Computed values

Calculations on LaBaAs in Fmmm with DFT-PBEsol (remark: doubtful: it relaxed to a cell whose proportions differ from the given one's by over 8%) yield a mean atomic volume of 31.7 Å³ per atom.

With PBEsol+DMFT, we obtain for Ni2Y7Se2 in Imm2 a calculated electronic band gap of 0.00 eV.

Calculations on Pt6Rh2CoSc3 in C2/m with HISS (remark: doubtful) yield a mixing energy relative to ScRhPt2 and ScCoPt2 in the P4/mmm structure of -33.60 meV per atom.

With r²SCAN+rVV10, we obtain for a neutral Sc vacancy in SrSc2FeO6 in R-3 (30-atom cell) a D(E) averaged from about 0.4 eV below to about 0.4 eV above E_F of 0.030 states/eV per atom, a spin polarisation of the electronic states near the Fermi level of -67.01 %, a total spin magnetic moment of the cell of 9 μ_B and a largest on-site spin moment of 2.451 μ_B.

Calculations on a NiCo3(100) slab in Pmmn (film thickness 7.9 Å) with DFT-PBEsol yield a work function Φ of 5.18 eV.

With MS-PBEl, we obtain for ZnNi4U in F-43m a D(E) averaged from about 0.4 eV below to about 0.4 eV above E_F of 1.409 states/eV per atom.

Calculations on LaZn2GeC in Cmcm with optPBE-vdW yield a mean atomic volume of 18.2 Å³ per atom.

With DFT-r2SCAN, we obtain for the (010) surface of Sc6Te2Se in C2/m (7.6 Å film) a D(E) averaged from about 0.2 eV below to about 0.2 eV above E_F of 1.000 states/eV per atom.

Calculations on antimony(III) oxide in P21/c with DFT-PBEsol yield a mean Sb–neighbor distance (5 nearest neighbors) of 2.277 Å.

Calculations on ordered Sn0.25Ge0.75SeS in P1 with rev-vdW-DF2 yield a formation energy of -0.31 eV per atom.

With DFT-PBEsol, we obtain for ordered AlP0.25As0.25Sb0.5 in Cm a hole conductivity effective mass (directional harmonic mean) of 0.222 m_e, a G_VRH of 34.46 GPa, a modulus of elasticity (Hill average) of 87.77 GPa, a Poisson's ratio (Voigt–Reuss–Hill average) of 0.274 and an empirical Vickers hardness estimate of 5.203 GPa.

Calculations on Y2PTe in R-3m with MACE-MPA-0 (machine-learned potential) yield an incompressibility of 71 GPa.

Calculations on a slab model of the (100) surface of GaInPd2Ca (~9 Å thick, indexed on the ordered crystal's axes, outermost Ga replaced by Sn) with rev-vdW-DF2 yield a work function Φ of 4.12 eV.

With DFT-r2SCAN, we obtain for an Al3Cu2Ta3(11-20) slab in P3m1 (film thickness 8.7 Å) a work function Φ of 4.35 eV.

With DFT-HSE06, we obtain for Ba substituting for La in LaRu2AlO6 in Pmn21 (1 in 4) a substitution energy E_sub of 3.27 eV.

With HSE12s, we obtain for cubic antiperovskite Ca3GeO in Pm-3m a calculated electronic band gap of 0.49 eV. In experiments on Ca3GeO (Imma), the optical gap is 0.8 eV (from a Tauc plot for a direct gap, at room temperature, by diffuse reflectance, on a pressed powder).

Calculations on a NiPt2Fe3(010) slab in C2/m (film thickness 7.9 Å) with r²SCAN+rVV10 yield a work function Φ of 4.46 eV.

Calculations on Y2ScGaN4 in C2/m with DFT-r2SCAN yield a smallest interatomic separation of 2.207 Å.

With DFT-PBEsol, we obtain for an Ag3La5(110) slab in P4/mmm (film thickness 10.6 Å) a work function Φ of 3.02 eV.

With HSE06+D3, we obtain for an isolated sheet of InSbS in C2/m (number of layers: 2) a CBM depth below vacuum of 3.46 eV.

With DFT-PBEsol, we obtain for the (100) surface of Fe2ZnAl in I-4m2 (7.2 Å film) a magnetization M of 1.10 μB per atom.

With HSE12, we obtain for the (11-20) surface of Ti4C3Bi in R-3m (7.9 Å film) (remark: doubtful: it includes the strain energy of another functional's geometry) a surface energy γ of 2.38 J/m2.

With HSE06+D3(BJ), we obtain for a neutral Te monovacancy (V_Te) (site 3 of 3) in TiHf2Se3Te3 in P3m1 (pure-element reservoirs, 36-atom supercell) (remark: doubtful: it includes the strain energy of another functional's geometry) a formation energy of 3.16 eV.

With DFT-PBEsol, we obtain for a neutral S monovacancy (V_S) (site 2 of 2) in ordered CdS0.5Se0.5 in Pmm2 (supercell of 24 atoms) a calculated largest energy gap near the Fermi level of 0.900 eV and a calculated occupied-unoccupied gap of 0.900 eV.

With DFT-PBEsol, we obtain for neutral antisite Sc on the Si sublattice (Sc_Si) (next to 6 Sc and 3 Zr) in ZrScSi in P-62m (pure-element reservoirs, 27-atom supercell) a formation energy of 3.56 eV.

Calculations on a neutral Zn monovacancy (V_Zn) (next to 4 S) in ordered Cd0.25Zn0.75S0.5Se0.5 in R3m (supercell of 32 atoms) with r²SCAN+D4 yield a calculated largest energy gap near the Fermi level of 1.960 eV and a calculated occupied-unoccupied gap of 0.000 eV.

With OFR2, we obtain for Si-site Sn (Sn_Si) in strontium orthosilicate in Fddd (1 out of 6) (remark: doubtful: it includes the strain energy of another functional's geometry) a substitution energy E_sub of 4.79 eV.

With DFT-r2SCAN, we obtain for a neutral Se monovacancy (V_Se) (next to 3 Hg and 1 Zn) in ZnHg2Se3 in P3m1 (pure-element reservoirs, 24-atom supercell) a formation energy of 1.91 eV.

Calculations on a CoVAs(001) slab in Pnma (film thickness 10.3 Å) with PBEsol+SOC yield a magnetization M of 0.12 μB per atom.

Calculations on Ga-site Zn (Zn_Ga) (site 2 of 2) in Ga4BaO7 in Pmn21 (1 out of 16) with mBEEF yield a total spin magnetic moment of the cell of 1.001 μ_B and a largest on-site spin moment of 0.313 μ_B.

With optB88-vdW, we obtain for a neutral H interstitial defect (H_i) in ordered PtSSe0.75Te0.25 in P3m1 (supercell of 36 atoms) a D(E) averaged from about 0.4 eV below to about 0.4 eV above E_F of 0.245 states/eV per atom.

With DFT-PBEsol, we obtain for Cd5ZnSe3Te2S in Pm (remark: doubtful: the gap is so narrow that the bands may be inverted) a hole conductivity effective mass (directional harmonic mean) of 0.128 m_e.